PBEsol predicts that InNiSb (space group F-43m, cubic) has a volume per atom of 19.7 Å³/atom.

HSE06 predicts that AgCuS (space group P63/mmc, hexagonal) (on the lattice of NaCuS) has a near-Fermi-level density of states (DOS, window half-width ≈ 0.2 eV) of 0.033 states/eV per atom.

SevenNet-l3i5 (machine-learned potential) predicts that ScTaO4 (space group I-4m2, tetragonal) (remark: without LO-TO splitting) has a maximum zone-center phonon frequency (no LO-TO splitting) of 658 1/cm.

r2SCAN+D3(BJ) predicts that IrRuO4 (space group Cmmm, orthorhombic) (1 + 1 superlattice) has a near-Fermi-level density of states (DOS, window half-width ≈ 0.4 eV) of 0.451 states/eV per atom, an unscreened plasma energy averaged over polarisation directions of 3.484 eV and a direction-averaged ρλ of 13.88 10⁻¹⁶ Ω m².

PET-OMat-S (machine-learned potential) gives double perovskite Sr2AlNbO6 (+1.6% uniaxial strain along [110], other dimensions held) an energy relative to the unstrained structure of 2.885 meV atom⁻¹ and a uniaxial normal stress (compression negative) of 4.632 GPa.

SCAN+rVV10 gives La4Pt2Zn3Ag3 (space group Fmm2) a formation enthalpy of -0.68 eV atom⁻¹.

optB88-vdW gives ordered Al0.5In0.5N (space group P-4m2, tetragonal) (+3% uniaxial strain along [100]) a volume per atom of 13.3 Å³/atom.

r2SCAN gives In2Ga2PSb3 (space group P3m1) (+1.6% uniaxial strain along [0001]) a strain averaged over the two transverse directions of -0.326 %.

PBEsol gives InAsO4 (space group I-4) a volume per atom of 18.9 Å³/atom.

PBEsol gives double perovskite Ba2LuNbO6 a formation enthalpy of -3.20 eV atom⁻¹.

r2SCAN0 predicts that Ba3Mg2As4 (space group C2/m, monoclinic) (at 4.5 GPa) has a computed Eg (direct) of 0.421 eV.

PET-MAD-S 1.6 (machine-learned potential) predicts that Ga2AlP2As (space group P3m1, trigonal) (+3.6% biaxial strain in the (0001) plane) has an energy relative to the unstrained structure of 27.33 meV atom⁻¹ and a ⟨σ∥⟩ (tension positive) of 5.463 GPa.

HSE06 predicts that TaNb3C2N2 (space group P3m1) has a formation enthalpy of -0.77 eV atom⁻¹.

PBEsol predicts that ordered Sn0.5Ge1.5C (space group P3m1, trigonal) (at 5 GPa) has a near-Fermi-level density of states (DOS, window half-width ≈ 0.2 eV) of 0.182 states/eV per atom.

PBEsol gives Ba2SrCu3O6 (space group C2/m) (+1.6% biaxial strain in the (100) plane) (remark: without LO-TO splitting) a maximum zone-center phonon frequency (no LO-TO splitting) of 430 1/cm.

PET-MAD-S 1.6+D3(BJ) (machine-learned potential) gives BaSrSi (space group F-43m, cubic) a longitudinal wave velocity of the polycrystalline aggregate of 3.651 km s⁻¹, a transverse acoustic velocity vT in polycrystalline form of 1.990 km s⁻¹ and a Debye characteristic temperature from elastic data of 195.1 K.

TASK gives YGaOSe2 (space group P4/nmm, tetragonal) an electron effective mass of 1.14 m0.

MACE-MPA-0+D3(BJ) (machine-learned potential) gives ZrSn2S6 (space group R-3, rhombohedral) (remark: without LO-TO splitting) a maximum zone-center phonon frequency (no LO-TO splitting) of 325 1/cm.

HSE06 predicts that VTi3C2Si2 (space group Pmm2) has a volume per atom of 13.0 Å³/atom.

Measurements on AuSn (P63/mmc) find a volume of 22.35 Å³/atom (diffraction). r2SCAN predicts that delta-AuSn (space group P63/mmc) has a volume per atom of 23.0 Å³/atom.

r2SCAN predicts that CSi3 (space group Cmcm) has a ρ of 2.689 g/cm3, an average nearest-neighbour interatomic distance of 1.934 angstrom, an a-axis length of 7.054 angstrom, a unit-cell parameter b of 9.914 angstrom, a unit-cell parameter c of 3.400 angstrom and an average nearest-neighbor distance at the 4-coordinate C site of 1.952 angstrom.

r2SCAN predicts that CsKAuP (space group P21/m, monoclinic) has a formation enthalpy of -0.58 eV atom⁻¹.

r2SCAN+D3(BJ)-ATM predicts that Ca2MgCdO4 (space group Cmmm, orthorhombic) has a formation enthalpy of -2.65 eV atom⁻¹.

LDA gives Nb5MoC3N3 (space group P3m1, trigonal) a formation enthalpy of -0.97 eV atom⁻¹.